DFT results

formula & symmetry & system & method & calculated band gap [eV] & expt. \\
\hline
rhombohedral In$_{4}$As$_{3}$ & R-3m, no. 166 & under an applied pressure of 4 GPa & optPBE-vdW & 0.0 & - \\
trigonal Nb$_{3}$WAl$_{2}$C$_{2}$ & P3m1, no. 156 & - & HSE12s & 0.0 & - \\
rhombohedral PbTl$_{2}$Se$_{2}$O$_{8}$ & R-3m, no. 166 & - & DD-r2SCANH & 6.3 & - \\
BaPbHf2O6 & Pmm2 & - & DFT-HSE06 & 4.9 & - \\
Ta2Mo5 & R-3m & -1% biaxial strain in the (10-10) plane & DFT-PBEsol & 0.0 & - \\
cubic CsAu & Pm-3m, no. 221 & under an applied pressure of 4 GPa & WC & 0.6 & CsAu (Pm-3m) at ambient pressure: band gap = 2.5 eV \\
cubic LiS & Fm-3m, no. 225 & - & WC & 0.0 & - \\
rhombohedral La$_{2}$CdPtO$_{6}$ & R-3, no. 148 & - & B3LYP & 3.8 & - \\